Calculated properties

We ran r2SCAN+rVV10 on C<sub>19</sub>Cr<sub>2</sub>Fe<sub>3</sub>O<sub>19</sub>Sb<sub>2</sub> (P-1) and found that its calculated band gap is 1.85 eV.

When GaS (R-3m) (at 2 GPa) is calculated with mBEEF (remark: doubtful), the electron effective mass m* is 0.51 m_e.

When CoAg<sub>4</sub>Cu<sub>3</sub> (P3m1) is calculated with EAM (force field), the cell volume per atom is 14.7 Å³ per atom.

We ran LDA on Co<sub>2</sub>MnGa (P4/mmm) (initialized in form 1 of P4/mmm) and found that its cell volume per atom is 11.0 Å³ per atom.

We ran r2SCAN on Mg<sub>5</sub>Lu (P4/mmm) and found that its crystal density is 3.510 g/cc, its mean nearest-neighbour distance is 3.091 Å, its a-axis lattice constant is 3.465 Å, its cell length c is 11.69 Å and its average Lu-site bond length (14 nearest neighbors) is 3.421 Å.

When Cd<sub>2</sub>Zn<sub>3</sub>Se<sub>3</sub>Te<sub>2</sub> (R3m) is calculated with r2SCAN, the crystal density is 5.517 g/cc, the mean nearest-neighbour distance is 2.570 Å, the a-axis lattice constant is 4.254 Å, the cell length c is 52.61 Å and the average Cd-site bond length (4 nearest neighbors) is 2.684 Å.

When Sn<sub>2</sub>SiGe<sub>5</sub>C<sub>2</sub> (Cm) ((001) biaxial strain, ε = -1%) is calculated with r2SCAN, the N(E) within ~0.2 eV of E<sub>F</sub> is 0.089 states/eV per atom, the total energy per atom referenced to zero strain is 2.178 meV per atom and the average in-plane stress (tensile positive) is -1.599 GPa.

When AuI (Cmcm) is calculated with PBEsol+D3(BJ) (remark: doubtful: it relaxed to a cell whose proportions differ from the given one's by over 8%), the cell volume per atom is 29.0 Å³ per atom. When AuI (P42/ncm) is measured, the volume is 32.48 Å³/atom (diffraction).

When PtSSe (P6<sub>3</sub>mc) (at the lattice parameters of HfSSe) is calculated with r2SCAN+rVV10, the mean nearest-neighbour distance is 2.460 Å and the average Pt-site bond length (6 nearest neighbors) is 2.471 Å.

We ran r2SCAN on CsInTlBi (R3m) (on the lattice of CsLiTlBi) and found that its mean nearest-neighbour distance is 3.212 Å and its average In-site bond length (6 nearest neighbors) is 3.083 Å.

We ran HSE06 on TiTa<sub>2</sub>Mo (Fm-3m) (remark: doubtful: it includes the strain energy of another functional's geometry) and found that its relative energy vs. the Immm polymorph is 46.81 meV per atom.

We ran PBEsol on WNi<sub>8</sub> (I4/mmm) (remark: without LO-TO splitting) and found that its highest Γ-point phonon frequency is 299 1/cm.

When Pd<sub>2</sub>AgSn (Pmmm) is calculated with PBEsol, the formation energy per atom is -0.35 eV/atom.

We ran PBEsol on Al<sub>4</sub>SnSiTe<sub>2</sub> (I-4) and found that its formation energy per atom is -0.07 eV/atom.

We ran SevenNet-l3i5 (machine-learned potential) on Sr<sub>6</sub>SiGeO<sub>2</sub> (P4/mmm) and found that its shear modulus (VRH average) is 23.30 GPa, its Young's modulus (Voigt–Reuss–Hill average) is 58.23 GPa, its elastic tensor component C<sub>11</sub> is 73.82 GPa, its elastic tensor component C<sub>12</sub> is 21.09 GPa, its elastic tensor component C<sub>13</sub> is 21.14 GPa and its elastic tensor component C<sub>33</sub> is 74.13 GPa.

When AgIn<sub>2</sub>PSe<sub>2</sub> (I-4m2) is calculated with PET-OMat-S (machine-learned potential), the shear modulus (VRH average) is 18.93 GPa, the Young's modulus (Voigt–Reuss–Hill average) is 50.22 GPa, the elastic tensor component C<sub>11</sub> is 79.59 GPa, the elastic tensor component C<sub>12</sub> is 25.63 GPa, the elastic tensor component C<sub>13</sub> is 39.90 GPa and the elastic tensor component C<sub>33</sub> is 64.70 GPa.